{"formula": "YNb2O6", "sg": "C2/m", "case": "(010) facet, 5.7 Å slab", "xc": "HSE06", "computed VBM–CBM gap [eV]": 0.00}
{"formula": "Cs2PoI6", "sg": "Fm-3m", "case": "(111) facet, 20.3 Å slab", "xc": "TM", "computed VBM–CBM gap [eV]": 1.71}
{"formula": "TaMo3Se8", "sg": "Pm", "xc": "HSE06", "computed VBM–CBM gap [eV]": 0.00}
{"formula": "CaRuRhAs2", "sg": "I-4m2", "case": "(100) facet, 6.1 Å slab", "xc": "PBEsol", "computed VBM–CBM gap [eV]": 0.00}
{"formula": "Sb2SSeI2", "sg": "Pm", "case": "2D form, number of layers: 3", "xc": "PBEsol+D3(BJ)", "computed VBM–CBM gap [eV]": 0.83}
{"formula": "CoNi4", "sg": "I4/m", "case": "(110) facet, 3.9 Å slab", "xc": "r2SCAN", "computed VBM–CBM gap [eV]": 0.00}
{"formula": "In6TeSe2S12", "sg": "I4/m", "xc": "B3LYP", "computed VBM–CBM gap [eV]": 2.76}
{"formula": "RuNi5", "sg": "Amm2", "xc": "PBEsol+DMFT", "computed VBM–CBM gap [eV]": 0.00}
{"formula": "HfRuSi", "sg": "Pnma", "case": "(100) surface, 12.7 Å film", "xc": "PBEsol", "computed VBM–CBM gap [eV]": 0.00}
{"formula": "IrPd5", "sg": "P-6m2", "case": "(11-20) facet, 5.5 Å slab", "xc": "r2SCAN", "computed VBM–CBM gap [eV]": 0.00}
{"formula": "MgTiIrGa", "sg": "F-43m", "case": "(110) facet, 19.7 Å slab", "xc": "HSEsol+SOC", "computed VBM–CBM gap [eV]": 0.00}
{"formula": "TaRu5Si4", "case": "film with its surfaces parallel to the (101) planes, thickness ≈ 9 Å, indices referred to the ordered cell, Mo substituted for the outermost Ru", "xc": "PBEsol", "computed VBM–CBM gap [eV]": 0.00}
{"formula": "CsRbPtBi2", "sg": "Cmcm", "xc": "vdW-DF-C09", "computed VBM–CBM gap [eV]": 0.35}
{"formula": "Cs2CuBrCl6", "sg": "I4/mmm", "xc": "DD-RSH-CAM", "computed VBM–CBM gap [eV]": 1.80}
{"formula": "LiMgBN2", "sg": "I-4m2", "xc": "HSE06", "computed VBM–CBM gap [eV]": 3.83}
{"formula": "ZrO2", "sg": "C2/m", "case": "(001) facet, 13.0 Å slab", "experiment": "bulk ZrO2 (P21/c): band gap 5.5 eV", "xc": "HISS+SOC", "computed VBM–CBM gap [eV]": 6.57}
{"formula": "CdHg2SeTe2", "sg": "Imm2", "case": "(100) facet, 11.3 Å slab", "xc": "HISS+SOC", "computed VBM–CBM gap [eV]": 1.26}
{"formula": "SiAsS", "sg": "P-1", "xc": "rev-vdW-DF2", "computed VBM–CBM gap [eV]": 1.29}
{"formula": "NbTi2SnS8", "sg": "C2", "xc": "r2SCAN+D3(BJ)", "computed VBM–CBM gap [eV]": 0.00}
{"formula": "PbCd2ZnSe4", "sg": "Cm", "case": "(010) facet, 4.2 Å slab", "xc": "N12", "computed VBM–CBM gap [eV]": 2.41}
{"formula": "BaCaSn", "sg": "Pnma", "case": "(010) facet, 10.5 Å slab", "xc": "HISS", "computed VBM–CBM gap [eV]": 0.78}
{"formula": "Pd8AuZn2", "sg": "C2/m", "case": "(100) facet, 13.1 Å slab", "xc": "r2SCAN", "computed VBM–CBM gap [eV]": 0.00}
{"formula": "CaYO2Cl", "sg": "C2/m", "case": "(010) facet, 5.9 Å slab", "xc": "LDA", "computed VBM–CBM gap [eV]": 3.36}
{"formula": "Mg2Y3In", "sg": "P-3m1", "case": "(10-10) facet, 9.1 Å slab", "xc": "optB86b-vdW", "computed VBM–CBM gap [eV]": 0.00}